Formula, Symmetry, System, expt., Method, Remark, Result
ScHfRhCo, F-43m, "Au atom occupying a Rh lattice site (Au_Rh), 1 in every 8 substituted", -, HSE06, -, DOS within ~0.4 eV of EF 0.310 states/eV per atom; spin polarization P close to the Fermi level 55.75 %; total spin moment ms of the cell 10.31 Bohr magnetons; largest on-site spin moment 1.792 Bohr magnetons
Fe5B2Si, I4/mcm, "Ag substituting for Si, 1 in 4", -, r2SCAN, -, DOS within ~0.4 eV of EF 0.496 states/eV per atom; spin polarization P close to the Fermi level -35.28 %; total spin moment ms of the cell 46.28 Bohr magnetons; largest on-site spin moment 2.643 Bohr magnetons
Cu2ZnSnSe4, I-42m, -, "Cu2ZnSnSe4 (I-4): band gap = 1.05 eV (single crystal, electrolyte electroreflectance)", HSEsol, doubtful, theoretical max. energy gap near EF 0.694 eV
YPb3, Pm-3m, -, volume = 27.89 Å³/atom (diffraction), PET-OMAD-S (machine-learned potential), -, volume per atom 27.8 A^3/atom
HfNb2Mo8, C2/m, "(001) surface, t_film = 6.9 Å", -, PBEsol, -, work function φ 3.86 eV
Mn4Al3Zn, I4/mmm, -, -, HSE06, -, net spin moment 1.95 μ_B/atom
Ti2TaGe2, P4/mbm, -, -, PBEsol+DMFT, -, largest long-lived d-shell local moment in the paramagnetic state 0.096 Bohr magnetons; maximum equal-time d-shell moment 1.618 Bohr magnetons; m*/m_band 1.095
Mg2SeTe, P4/mmm, "(110) surface, 11.4 Å film", -, mBEEF, -, IP 5.64 eV
Pt4SSe4Te3, Pm, "atomically thin sheet, 1 monolayer", -, HSE06+D3(BJ), doubtful, IP 5.03 eV
TiClI2, Cmcm, "neutral I vacancy (V_I), supercell size: 32 atoms", -, rVV10, -, DOS within ~0.4 eV of EF 0.829 states/eV per atom; spin polarization P close to the Fermi level 17.31 %; total spin moment ms of the cell 1.079 Bohr magnetons; largest on-site spin moment 0.197 Bohr magnetons
Li3AlGa2O6, Cm, "(010) surface, 4.6 Å film", -, PBEsol, -, CBM depth below vacuum 3.80 eV
CaZnAl, Imm2, "(100) surface, 4.5 Å film", -, r2SCAN+D4, -, E_surf 1.08 J/m2